First-principles data

Formula	Space group	Functional	Remark	Result	lab value
silver scandium tungsten oxide AgScW2O8	P1	r2SCAN	-	electron occupation of the 2p subshell per oxygen atom 4.8; band center ε_2p − E_VBM of occupied O states -4.00 eV	-
barium lanthanum titanium oxide Ba2La4Ti5O18	R3m	r2SCAN	-	ΔHf -3.52 eV per atom	-
Ba2Sb	Cmcm	r²SCAN+rVV10	-	ρλ along the worst axis 136 ×10⁻¹⁶ Ω m²; transport spin polarization Pt 20 %	-
intermetallic BaYZn2	P4/mmm	r2SCAN	-	plasma energy ħω_p 4.08 eV; rms Fermi velocity ⟨v_F²⟩^(1/2) 5.03 ×10⁵ m/s; ρλ 15.4 ×10⁻¹⁶ Ω m²; minimum unscreened plasma frequency 3.19 eV; largest principal plasma frequency 4.46 eV; product of resistivity and electron mean free path along the most favourable axis 12.8 ×10⁻¹⁶ Ω m²	-
intermetallic LuAuIn	P-62m	r2SCAN	-	ΔHf -0.80 eV per atom	-
CICl2F3	Cmce	r²SCAN+rVV10	-	hole effective mass along the b axis 0.71 m_e; a-axis hole effective mass 1.2 m_e	-
intermetallic BaSn2Bi	Cmcm	r²SCAN+rVV10	-	ε2 at 3 eV excluding the intraband (Drude) term 15; ε2 at 5 eV excluding the intraband (Drude) term 5.6	-
kagome LuV6Sn6	-	r2SCAN	metallic, and in good metals electrons carry most of the heat	electronic thermal conductivity at room temperature from the Wiedemann–Franz law (PBEsol+SOC) 8.7 W/m-K; K/μ 1.49; compressional wave velocity 5.43 km s⁻¹; transverse acoustic velocity 3.23 km s⁻¹; average elastic wave velocity vm 3.58 km s⁻¹; T_Debye 404 K; κL,min 0.95 W/m-K	Debye temperature 400 K (single crystal, calorimetric, T^3 term of low-temperature heat capacity in 20 kOe)
intermetallic SrCaMg2Ni	P4/mmm	r2SCAN	-	electron occupation of the 3d subshell per nickel atom 9.2; Ni 3d-band center vs. EF (occupied states) -1.66 eV	-
calcium bismuth hafnium oxide Ca2BiHfO6	R3	r2SCAN	-	11 component of the elastic stiffness tensor in Voigt notation 243 GPa; 12 component of the elastic stiffness tensor in Voigt notation 114 GPa; 13 component of the elastic stiffness tensor in Voigt notation 89.3 GPa; 33 component of the elastic stiffness tensor in Voigt notation 162 GPa; 44 component of the elastic stiffness tensor in Voigt notation 64.2 GPa; 14 component of the elastic stiffness tensor in Voigt notation 0.7 GPa	-
intermetallic La3Ni7Au2	R-3m	r2SCAN	-	unscreened plasma energy of the conduction electrons 2.50 eV; smallest principal Drude plasma energy ħω_p 2.08 eV; lowest plasmon energy ħω_pl 9.27 eV; −Re(ε)/Im(ε) at a wavelength of 633 nm 0.08; opaque-surface solar absorptance α_sol 40 %; luminous transmittance of a 10 nm thick film 22 %	-
intermetallic ZrTi2Co	P4/mmm	r2SCAN	-	zz component of the Zr electric-field-gradient tensor in its principal axis system -2.98 ×10²¹ V/m²; zirconium electric field gradient (EFG) asymmetry parameter 0.00; magnitude of the Zr quadrupole coupling constant 12.7 MHz; max. NQR freq. (Zr) 3.81 MHz; zz component of the Ti electric-field-gradient tensor in its principal axis system 1.65 ×10²¹ V/m²; titanium electric field gradient (EFG) asymmetry parameter 0.00	-